- ScCr4C4 in I4/m, -0.5% uniaxial strain along [110]: DFT (PBEsol) density of states N(E) averaged over approximately EF ± 0.2 eV 0.763 states/eV per atom, energy relative to the unstrained structure 0.163 meV/atom, σ_uniaxial (tensile > 0) -0.816 GPa
- Zr3VO in Cmcm, spins ferromagnetic: DFT (PBEsol) magnetization M 0.28 μB/atom
- RhInCu2 in Pmm2, on the lattice of RhAgCu2: r2SCAN meta-GGA calculated energy band gap 0.00 eV
- FePdN2 in I-42d: DFT (PBEsol) density of states N(E) averaged over approximately EF ± 0.2 eV 0.727 states/eV per atom
- C28H30O2S2 in P-1: DFT-LDA average electron effective mass 1.73 mₑ
- Sn2PbCdSe4 in Cmmm: r2SCAN meta-GGA ΔHf -0.53 eV/atom
- Pb4SnSe3Te2 in R3m, -0.75% biaxial strain in the (11-20) plane: r2SCAN meta-GGA lattice parameter c 54.06 Å, mass density 7.761 g/cc, average nearest-neighbor distance 3.099 Å, shortest Sn–neighbor distance in the first coordination shell 3.014 Å, longest Sn bond length in the first coordination shell 3.057 Å, perpendicular strain ε⊥ along the (11-20) normal 0.535 %
- MnRhCu6 in Fmmm: MACE-MPA-0 (machine-learned potential) lowest Γ-point phonon frequency excluding acoustic modes (imaginary reported as negative) 101.5 cm⁻¹
- ordered PtSe1.2Te0.8 in P-3m1, +0.75% uniaxial strain along [1-100]: r2SCAN+D3(BJ) density of states N(E) averaged over approximately EF ± 0.4 eV 0.332 states/eV per atom, energy relative to the unstrained structure 0.467 meV/atom, σ_uniaxial (tensile > 0) 0.898 GPa
- USb2 in P4/nmm, +0.5% uniaxial strain along [100]: WC density of states N(E) averaged over approximately EF ± 0.4 eV 2.161 states/eV per atom, largest local magnetic moment (spin contribution) 1.782 μ_B [measured: unstrained USb2 (P4/nmm): ordered moment 1.88 μB (for U)]
- Al4NAs3 in Amm2: r2SCAN meta-GGA atomic volume 19.2 A^3/atom
- BaPdO3 in P63/mmc: PET-OMat-S (machine-learned potential) (remark: doubtful: the cell is unstable against strain in DFT) stiffness matrix element C11 128.4 GPa, stiffness matrix element C12 55.45 GPa, stiffness matrix element C13 30.40 GPa, stiffness matrix element C33 180.5 GPa, stiffness matrix element C44 -14.06 GPa